compound; symmetry; case; experiment; functional; remark; calculated direct band gap [eV]
SnMgSTe; R3m; -1% biaxial strain in the (0001) plane; -; HSE06@PBE; -; 1.327
rutile TiO₂; P4₂/mnm; -; smallest direct gap = 3.2 eV (rutile); r²SCAN; -; 2.317
orthorhombic CsPbBr₃; Pnma; -1% uniaxial strain along [100]; -; HSEsol; -; 3.774
GaVO₄; Cmmm; -; -; GW (G₀W₀@PBE); -; 1.570
wurtzite GaP; P63mc; +0.5% uniaxial strain along [1-100]; GaP (P63mc): band gap = 2.19 eV (nanostructure, film, 10 K, photoluminescence excitation); HSE06@PBE; -; 2.105
GaAlPSb; R3m; -1.5% biaxial strain in the (10-10) plane; -; HSE06; doubtful: the step to a band edge, which was taken from another method's bands, may not hold here; 0.994
Cd₂SSe; R3m; +2% biaxial strain in the (0001) plane; -; HSE06@PBE; -; 1.540
Ta₂O₅; I4/mmm; at 1.5 GPa; Ta2O5 (Amm2) at ambient pressure: band gap = 4.0 eV (powder, diffuse reflectance); HSE06@PBE; -; 3.467
NbPO₅; C2/c; -; -; r²SCAN; -; 3.362
Se; P3₁21; -; smallest direct gap = 1.95 eV (at an unstated temperature); LDA; -; 0.432
RbF; Fm3̄m; +2% uniaxial strain along [110]; unstrained RbF (Fm-3m): band gap = 10.4 eV; HSE06; -; 8.257
AlCl₃; C2/m; -0.5% uniaxial strain along [010]; -; PBEsol+D3; -; 4.922
BaCa₂PAs; P4mm; -; -; HSE06@PBE; -; 2.519
type-VIII clathrate Si; -; +3.6% uniaxial strain along [001], other dimensions held; unstrained Si (phase not stated): smallest direct gap = 3.4 eV (4.2 K, at the Γ point); GGA-PBE; -; 1.298
Y₆AlN₇; C2/m; -; -; HSEsol; -; 1.681
AlBN₂; P3m1; -1.2% biaxial strain in the (0001) plane; -; GW (G₀W₀@PBE); -; 6.761
Sc₂Ge₂Se₅; P3̄m1; -; -; r²SCAN; -; 0.988
Ga₄Al₂P₅Sb; Pm; -; -; GGA-PBEsol; -; 0.520
Ge₄Bi₃SbTe₁₀; Pm; -; -; r²SCAN; doubtful; 0.426
Y₂Ga₂AlN₅; R3̄m; on the lattice of Sc2Ga2AlN5; -; GGA-PBEsol; -; 1.039
InGaN2; P3m1; -; In0.5Ga0.5N (alloy, wurtzite, P63mc): band gap = 1.75 eV (film, 295 K, optical absorption); HSE06; -; 1.442
InGa₂P₃; Imm2; at 8 GPa; -; PBE0@PBE; -; 2.971
HfGeO₄; P4̄2₁m; on the lattice of HfTiO4; -; GGA-PBEsol; doubtful; 2.153
YSc4AlN6; P4mm; -; -; PBE0; -; 1.357